Calculated properties

Compound & Symmetry & Case & Functional & Mean atomic volume [Å³ per atom] & expt. \\
\hline
orthorhombic BaO6SrZr2 & Imm2 & - & PBEsol & 14.2 & - \\
rhombohedral HfO6Pb2Zr & R3m & at 6 GPa & PBE & 14.2 & - \\
orthorhombic HfSi4Ta3 & Pmm2 & at 2.5 GPa & PBE & 16.3 & - \\
CuPt-ordered InP0.5As0.5 & - & - & PBEsol & 26.8 & - \\
cubic molybdenum & Im-3m & - & MS2 & 15.5 & volume 15.57 Å³/atom (diffraction) \\
trigonal CNTa2Ti4 & P-3m1 & - & PBE & 14.2 & - \\
Cr4ZnSiC2 & P-6m2 & +1.6% biaxial strain in the (0001) plane & PBE & 11.1 & - \\
1T-hafnium diselenide & P-3m1 & - & PBE+D3(BJ) & 24.2 & - \\
hexagonal bismuth tellurochloride & P63mc & +1.6% biaxial strain in the (0001) plane & PET-OMAD-S+D3(BJ) (machine-learned potential) & 30.5 & - \\
zinc-blende InSb & F-43m & - & MS2 & 34.7 & volume 34.12 Å³/atom (diffraction) \\
rhombohedral Al3LaO6 & R3 & - & PBE & 10.3 & - \\
HfZr3O8 & Cmmm & - & PBEsol & 12.6 & - \\